{"compound": "MnP-type nickel monosilicide", "space_group": "Pnma, orthorhombic", "method": "r²SCAN+D3", "elastic constant C33 [GPa]": 257, "elastic constant C44 [GPa]": 127, "elastic constant C66 [GPa]": 149}
{"compound": "orthorhombic lanthanum ferrite", "method": "RPBE", "energy of formation [eV per atom]": -2.25, "experimental value": "formation enthalpy -1374 kJ/mol, or -2.848 eV/atom (298 K)"}
{"compound": "carlinite (thallium(I) sulfide)", "method": "revPBE+D3", "energy of formation [eV per atom]": -0.36, "experimental value": "Tl2S (R-3): formation enthalpy -97.1 kJ/mol (298 K)"}
{"compound": "zircon-type yttrium orthovanadate", "system": "at the r2SCAN geometry", "method": "DD-RSH-CAM with spin-orbit coupling", "calculated band gap [eV]": 6.11, "experimental value": "band gap 3.7 eV (phosphor host, Eu activated)"}